Calculated properties

NiFe3O6 (space group P1, triclinic) | r²SCAN+U | density ρ 5.39 g/cm3 | energy relative to competing phases 70 meV per atom
Sc3ZrGaSi2Te (space group Cmcm, orthorhombic) | r²SCAN+rVV10 | K0 78 GPa
Sr2Al3O6 (space group I-43m, cubic) | HSE06 | calculated energy band gap 1.05 eV
black dioptase (CuSiO3) (space group R-3) | r²SCAN | K0 89 GPa
LiMgMnIn12Ga2As16 (space group Fmm2, orthorhombic), (111) face | r²SCAN | r2SCAN molecular adsorption energy of H2O -1.14 eV
Na3Ga(PO4)2 (space group P-1, triclinic) | r²SCAN | net magnetic moment μ 0.00 Bohr magnetons per atom
Ag2Hg2SiS5 (space group P-4, tetragonal) | r²SCAN | enthalpy of formation -0.36 eV per atom
AgPtO3 (space group Cmmm, orthorhombic) | r²SCAN | density ρ 9.67 g/cm3 | energy relative to competing phases -25 meV per atom | cohesive energy per atom 3.85 eV per atom | N(EF) 0.45 per eV per atom
Sr3MgCdAs2Se2 (space group R3m, rhombohedral) | DD-RSH-CAM with spin-orbit coupling | calculated energy band gap 2.17 eV
SrNi2Al3 (space group Cmcm, orthorhombic) | r²SCAN | average volume per atom 17.3 Å³/atom
NaBiS2 (space group R-3m, rhombohedral) | r²SCAN+rVV10 | shear modulus μ 30 GPa | Young's modulus E 73 GPa
ScMn2B4 (space group Immm) | r²SCAN | average volume per atom 9.2 Å³/atom
NaRhSi2O6 (space group C2/c, monoclinic), (11-1) face | r²SCAN | surface formation energy 1.39 J/m^2
Ti3Sn8TaO16 (space group C222, orthorhombic), (010) face | r²SCAN+U | surface formation energy 0.28 J/m^2
Pd21PtGe8Te6 (space group Cm, monoclinic) | r²SCAN | enthalpy of formation -0.44 eV per atom
RbTa(PO4)2 (space group P-3, trigonal) | r²SCAN | calculated energy band gap 4.22 eV
V2B5 (space group P6/mmm, hexagonal) | r²SCAN | average volume per atom 7.7 Å³/atom
Ti2Rh5B5 (space group P3m1), (0001) surface, slab: large | r²SCAN | ΔE_H2O* (r2SCAN) -0.51 eV
Cs3SiF7 (space group P4/mbm, tetragonal) | r²SCAN | average volume per atom 19.1 Å³/atom; vs expt.: volume 19.35 Å³/atom (diffraction)
Ti2Mo2Tc2Al (space group R-3m, rhombohedral) | r²SCAN | K0 189 GPa
Hf2SiC (space group P63/mmc, hexagonal), (10-11) face | r²SCAN | work function 3.92 eV
Ti13Nb4O4N15 (space group P-3m1, trigonal) | r²SCAN | density ρ 5.76 g/cm3 | energy relative to competing phases 69 meV per atom | cohesive energy per atom 6.69 eV per atom | N(EF) 0.37 per eV per atom
Y3Ni2RhSb3 (space group Imm2, orthorhombic), (132) face, NSP calculation | r²SCAN | surface formation energy 1.26 J/m^2
CdGeN2 (space group Pna21) | r²SCANh | average volume per atom 13.0 Å³/atom
ZrMo3N3 (space group P4mm, tetragonal) | r²SCAN | density ρ 8.60 g/cm3 | cohesive energy per atom 6.03 eV per atom | N(EF) 0.614 per eV per atom
RbCdBO3 (space group P213, cubic) | r²SCAN+rVV10 | enthalpy of formation -2.06 eV per atom
Ti2WReC4 (space group P-6m2), no spin | r²SCAN | average volume per atom 10.0 Å³/atom
Ti4B2O11 (space group P2/c, monoclinic) | r²SCAN | K0 157 GPa
Ti4AuB7 (space group P-3m1, trigonal) | r²SCAN | average volume per atom 9.6 Å³/atom
YZrRe3Ir (space group P63mc, hexagonal), (10-10) face | r²SCAN | surface formation energy 2.62 J/m^2
KLiMn2As2 (space group P4/nmm, tetragonal) | r²SCAN | K0 35 GPa
SnV2O7 (space group Pa-3) | r²SCAN+U+rVV10 | K0 57 GPa